- Al3P2Sb in I-4m2, #119, -0.8% biaxial strain in the (001) plane: PBEsol average electron effective mass 0.34 m_0
- hexagonal close-packed Lu, +1% uniaxial strain along [0001]: PBEsol average strain perpendicular to the loading direction -0.165 %
- hexagonal ZnSe: PBE calculated smallest direct gap 1.177 eV; vs expt.: band gap 2.8 eV (wurtzite, 300 K, direct)
- Pd2CuIn in P-6m2, #187, on the lattice of Ag2CuIn: PBEsol (remark: doubtful) density of states within about 0.2 eV of the Fermi energy 0.501 states/eV per atom
- A15 V3Ge in Pm-3n, #223: PBEsol crystallographic density Dx 7.183 g/cm^3, average distance from each atom to its closest neighbor 2.423 Å, a-axis lattice constant 4.706 Å, ⟨dNN⟩ (Ge site, 12-fold coordination) 2.631 Å; vs expt.: a = 4.775 Å (diffraction)
- zinc-blende BP in F-43m, -1% uniaxial strain along [111]: PBEsol mean atomic volume 11.5 Å^3/atom; vs expt.: unstrained BP (F-43m): volume 11.68 Å³/atom (diffraction)
- YAu2Sn in Fm-3m, #225: LDA mean atomic volume 20.2 Å^3/atom
- HfPtSi in Pnma, #62: PET-OMAD-S (machine-learned potential) bulk elastic modulus 187 GPa
- SnSiO4 in I-4: r2SCAN (remark: doubtful) hole conductivity effective mass (directional harmonic mean) 4.636 m_0
- CsCl-type MgRh: PBEsol (remark: doubtful) electron-phonon resistivity at 300 K 5.2 μΩ cm
- Cr3Si-type Nb3Sb, -3.6% uniaxial strain along [001]: PET-MAD-S 1.6 (machine-learned potential) E_strained − E_unstrained 20.33 meV atom⁻¹, uniaxial tensile stress (negative in compression) -10.15 GPa
- AlB2-type ScB2 in P6/mmm: LDA density of states within about 0.4 eV of the Fermi energy 0.298 states/eV per atom
- GaBPSb in P3m1, #156: PBEsol aggregate shear-wave velocity VS 3.574 km/s, elastic-constant Debye temperature TD 440.8 K
- PbTiO3 in P4mm, #99: HSEsol calculated smallest direct gap 3.454 eV
- IrSe2 in P42/mnm, #136: r2SCAN mean atomic volume 20.8 Å^3/atom; vs expt.: IrSe2 (Pnma): volume 19.35 Å³/atom (diffraction)
- Ti2Ag in I4/mmm, -1.5% biaxial strain in the (001) plane: PET-OMAD-S (machine-learned potential) mean atomic volume 16.4 Å^3/atom
- Au2S in Pn-3m, #224, at 4 GPa: PBE average electron effective mass 0.25 m_0
- LiYSe2 in R-3m, #166: PET-OMAD-S (machine-learned potential) GH 27.24 GPa, E_Hill 67.40 GPa, elastic constant C11 92.22 GPa, elastic constant C12 23.56 GPa, elastic constant C13 21.60 GPa, elastic constant C33 70.07 GPa
- MgAl in Fd-3m, #227: PBEsol lowest Γ-point phonon frequency excluding acoustic modes (imaginary reported as negative) 163.0 cm^-1
- rock-salt HfC in Fm-3m: PBE mean atomic volume 12.5 Å^3/atom
- CoNiSi4 in P4/mmm: PBE mean atomic volume 13.0 Å^3/atom
- SrNi2Ge2 in I4/mmm: PBEsol mean atomic volume 17.3 Å^3/atom
- Li in Im-3m: PET-OMAD-S (machine-learned potential) bulk elastic modulus 13 GPa; vs expt.: bulk modulus 13.3 GPa (single crystal, from single-crystal elastic constants)
- WTiN in Pmn21, #31, on the lattice of ZrTiN: PBEsol average distance from each atom to its closest neighbor 2.134 Å, ⟨dNN⟩ (W site, 3-fold coordination) 2.172 Å
- GeO2 in P42/mnm, #136, on the lattice of OsO2: PET-OMAD-S (machine-learned potential) lowest Γ-point phonon frequency excluding acoustic modes (imaginary reported as negative) 134.9 cm^-1
- ordered Sc0.5In0.5N in R3m, #160: r2SCAN average electron effective mass 0.22 m_0
- NaZnSb in P4/nmm, #129, at 2 GPa: PBE+SOC density of states within about 0.2 eV of the Fermi energy 0.085 states/eV per atom
- Heusler ScPt2In: PET-OMat-S (machine-learned potential) lowest Γ-point phonon frequency excluding acoustic modes (imaginary reported as negative) 53.08 cm^-1
- TiWCN in P4/mmm, #123: PBEsol crystallographic density Dx 10.91 g/cm^3, average distance from each atom to its closest neighbor 2.132 Å, a-axis lattice constant 3.033 Å, lattice parameter c 4.264 Å, ⟨dNN⟩ (W site, 6-fold coordination) 2.141 Å
- AlN, +1% biaxial strain in the (10-10) plane: PBEsol isotropic Poisson ratio (VRH) 0.242, longitudinal acoustic velocity (polycrystalline average) 10.46 km/s, aggregate shear-wave velocity VS 6.099 km/s, elastic-constant Debye temperature TD 916.2 K; vs expt.: unstrained AlN (P63mc): Poisson's ratio 0.238 (ceramic, hot pressed, 1% porosity), longitudinal speed of sound 11350 m/s, or 11.35 km/s, Debye temperature 1150 K (298 K); unstrained AlN (wurtzite, P63mc): transverse speed of sound 6333 m/s
- Ga2PAs in P3m1: PBEsol (remark: without LO-TO splitting) top zone-centre optical mode 349 cm^-1
- ordered In0.5Ga0.5N in P-4m2, #115, -2.4% uniaxial strain along [001]: PBEsol mean atomic volume 13.2 Å^3/atom